DFT results

orthorhombic Eu2NiP3 (europium nickel phosphide) (Pnma) was studied in PBE+U, where its unit-cell parameter a equals 7.599 angstrom, its b lattice parameter equals 4.178 angstrom and its length of lattice vector c equals 16.14 angstrom.

rhombohedral Fe-Pd compound FePd (R-3m) (-2% equibiaxial strain in (10-10)) was studied in PBE, where its unit-cell parameter a equals 2.757 angstrom, its length of lattice vector c equals 12.79 angstrom, its density equals 9.799 g cm⁻³, its mean nearest-neighbour distance equals 2.648 angstrom, its smallest first-neighbour distance of iron equals 2.648 angstrom and its distance from Fe to its farthest first-shell neighbor equals 2.757 angstrom.

stishovite (SiO2) (P42/mnm) (-1.2% [110] uniaxial strain) was studied in PBEsol, where its unit-cell parameter a equals 4.167 angstrom, its length of lattice vector c equals 2.693 angstrom, its density equals 4.268 g cm⁻³, its mean nearest-neighbour distance equals 1.769 angstrom, its smallest first-neighbour distance of silicon equals 1.765 angstrom and its distance from Si to its farthest first-shell neighbor equals 1.810 angstrom. When unstrained SiO2 (stishovite, P42/mnm) is measured, a = 4.18, c = 2.65 Å (298 K) and the density is 4.29 g/cm³ (from X-ray cell).

hexagonal Ag-Al compound AgAl (P-6m2) (-1.6% equibiaxial strain in (0001)) was studied in LDA, where its unit-cell parameter a equals 2.851 angstrom, its length of lattice vector c equals 4.401 angstrom, its density equals 7.228 g cm⁻³, its mean nearest-neighbour distance equals 2.748 angstrom, its smallest first-neighbour distance of silver equals 2.748 angstrom and its distance from Ag to its farthest first-shell neighbor equals 2.851 angstrom.

tetragonal ordered Mg0.5Zn0.5Cu3 (P4/mmm) (-0.8% equibiaxial strain in (110)) was studied in r2SCAN, where its unit-cell parameter a equals 3.682 angstrom, its length of lattice vector c equals 7.276 angstrom, its density equals 7.929 g cm⁻³, its mean nearest-neighbour distance equals 2.557 angstrom, its smallest first-neighbour distance of copper equals 2.547 angstrom and its distance from Cu to its farthest first-shell neighbor equals 2.629 angstrom.

hexagonal ordered Cd0.5Hg0.5Te (P-6m2) (P-6m2 starting geometry) was studied in PBE, where its unit-cell parameter a equals 4.901 angstrom, its length of lattice vector c equals 6.947 angstrom, its density equals 6.530 g cm⁻³, its mean nearest-neighbour distance equals 2.829 angstrom and its shortest Hg–X distance (X any atom) equals 2.829 angstrom.

trigonal MgCdZn2O4 (magnesium cadmium zinc oxide) (P3m1) (+0.75% [11-20] uniaxial strain) was studied in PBEsol, where its unit-cell parameter a equals 3.314 angstrom, its length of lattice vector c equals 10.79 angstrom, its density equals 5.332 g cm⁻³, its mean nearest-neighbour distance equals 1.992 angstrom, its smallest first-neighbour distance of oxygen equals 1.952 angstrom and its distance from O to its farthest first-shell neighbor equals 2.217 angstrom.

Within PBE, Ni4B3 (C2/c) is found to have a unit-cell parameter a of 6.377 angstrom, a b lattice parameter of 4.894 angstrom, a length of lattice vector c of 7.847 angstrom, a density of 7.414 g cm⁻³, a mean nearest-neighbour distance of 1.987 angstrom and an angle β between the conventional lattice vectors a and c of 102.2 degrees. As measured, Ni4B3 (C2/c) has a = 6.428, b = 4.88, c = 7.819 Å (crystal structure refinement, on the paper's own axes) and a density of 7.43 g/cm³ (monoclinic, theoretical density).

Within PBE+D3(BJ), monoclinic CuBiCl4 (copper bismuth chloride) (C2/m) is found to have a unit-cell parameter a of 11.92 angstrom, a b lattice parameter of 3.833 angstrom, a length of lattice vector c of 6.705 angstrom, a density of 4.524 g cm⁻³, a mean nearest-neighbour distance of 2.625 angstrom and an angle β between the conventional lattice vectors a and c of 96.78 degrees.

trigonal CdSnMoO6 (cadmium tin molybdenum oxide) (P312) was studied in r2SCAN, where its unit-cell parameter a equals 5.292 angstrom, its length of lattice vector c equals 4.753 angstrom, its density equals 6.093 g cm⁻³ and its mean nearest-neighbour distance equals 1.989 angstrom.

Within PBEsol, trigonal ordered Ga0.5Al0.5N (P3m1) (+1% equibiaxial strain in (0001)) is found to have a unit-cell parameter a of 3.178 angstrom, a length of lattice vector c of 15.20 angstrom, a density of 4.674 g cm⁻³, a mean nearest-neighbour distance of 1.918 angstrom, a smallest first-neighbour distance of nitrogen of 1.900 angstrom and a distance from N to its farthest first-shell neighbor of 1.966 angstrom.

Within LDA, LaNiSi (I41md) (-3% biaxial strain in the (001) plane) is found to have a unit-cell parameter a of 3.990 angstrom, a length of lattice vector c of 14.08 angstrom, a density of 6.689 g cm⁻³, a mean nearest-neighbour distance of 2.560 angstrom, a smallest first-neighbour distance of nickel of 2.314 angstrom and a distance from Ni to its farthest first-shell neighbor of 2.348 angstrom. Experimentally, unstrained LaNiSi (I41md) has a = 4.178, c = 14.066 Å (powder XRD).

hexagonal ordered Hf0.5Zr0.5N (P-6m2) (-1.6% [1-100] uniaxial strain) was studied in PBEsol, where its unit-cell parameter a equals 3.108 angstrom, its length of lattice vector c equals 5.429 angstrom, its density equals 10.78 g cm⁻³, its mean nearest-neighbour distance equals 2.234 angstrom, its smallest first-neighbour distance of nitrogen equals 2.227 angstrom and its distance from N to its farthest first-shell neighbor equals 2.278 angstrom.

Within PBE, CdHgPCl (Pmm2) (+2.4% biaxial strain in the (010) plane) is found to have a unit-cell parameter a of 4.478 angstrom, a b lattice parameter of 4.630 angstrom, a length of lattice vector c of 5.939 angstrom, a density of 5.118 g cm⁻³, a mean nearest-neighbour distance of 2.546 angstrom and a smallest first-neighbour distance of mercury of 2.438 angstrom.

Within PBE, KScZr2O6 (Amm2) is found to have a unit-cell parameter a of 8.265 angstrom, a b lattice parameter of 5.750 angstrom, a length of lattice vector c of 6.071 angstrom, a density of 4.172 g cm⁻³ and a mean nearest-neighbour distance of 2.100 angstrom.

Within LDA, hexagonal LuZn3PAs2 (P-6m2) (-1% [0001] uniaxial strain) is found to have a unit-cell parameter a of 4.329 angstrom, a length of lattice vector c of 10.11 angstrom, a density of 5.585 g cm⁻³, a mean nearest-neighbour distance of 2.342 angstrom, a smallest first-neighbour distance of lutetium of 2.499 angstrom and a distance from Lu to its farthest first-shell neighbor of 2.499 angstrom.

Within r2SCAN, W6Mo (R-3) is found to have a unit-cell parameter a of 11.87 angstrom, a length of lattice vector c of 2.742 angstrom, a density of 17.85 g cm⁻³, a mean nearest-neighbour distance of 2.742 angstrom, a smallest first-neighbour distance of tungsten of 2.742 angstrom and a distance from W to its farthest first-shell neighbor of 2.749 angstrom.

Within PBEsol, Cs2CdS2O6 (R-3m) (at 1.5 GPa) is found to have a unit-cell parameter a of 5.599 angstrom, a length of lattice vector c of 20.32 angstrom, a density of 4.861 g cm⁻³, a mean nearest-neighbour distance of 1.894 angstrom, a smallest first-neighbour distance of oxygen of 1.551 angstrom and a distance from O to its farthest first-shell neighbor of 1.551 angstrom.

Within PBE, Tb2CoAl (P63cm) is found to have a unit-cell parameter a of 7.609 angstrom and a length of lattice vector c of 10.15 angstrom.

tetragonal Sr2HfSnO6 (strontium hafnium tin oxide) (P4/mmm) was studied in PBE, where its unit-cell parameter a equals 4.140 angstrom, its length of lattice vector c equals 8.217 angstrom, its density equals 6.703 g cm⁻³, its mean nearest-neighbour distance equals 2.224 angstrom, its smallest first-neighbour distance of tin equals 2.035 angstrom and its distance from Sn to its farthest first-shell neighbor equals 2.070 angstrom.

monoclinic Ti-Mo-Fe compound Ti2MoFe (P2/m) was studied in PBE, where its unit-cell parameter a equals 2.766 angstrom, its b lattice parameter equals 4.139 angstrom, its length of lattice vector c equals 5.138 angstrom, its density equals 7.059 g cm⁻³, its mean nearest-neighbour distance equals 2.568 angstrom and its angle β between the conventional lattice vectors a and c equals 98.12 degrees.

Within PBE+U, monoclinic SrAgCrF7 (strontium silver chromium fluoride) (C2) is found to have a unit-cell parameter a of 10.99 angstrom, a b lattice parameter of 11.00 angstrom, a length of lattice vector c of 5.601 angstrom and an angle β between the conventional lattice vectors a and c of 118.1 degrees.

Within PBEsol, cubic Cs2AgCoF6 (cesium silver cobalt fluoride) (Fm-3m) is found to have a unit-cell parameter a of 8.666 angstrom, a density of 5.578 g cm⁻³ and a mean nearest-neighbour distance of 2.216 angstrom.

tetragonal MgTe3 (magnesium telluride) (P-421m) was studied in PBEsol, where its unit-cell parameter a equals 7.771 angstrom, its length of lattice vector c equals 4.341 angstrom, its density equals 5.157 g cm⁻³, its mean nearest-neighbour distance equals 2.855 angstrom, its smallest first-neighbour distance of magnesium equals 2.856 angstrom and its distance from Mg to its farthest first-shell neighbor equals 2.856 angstrom.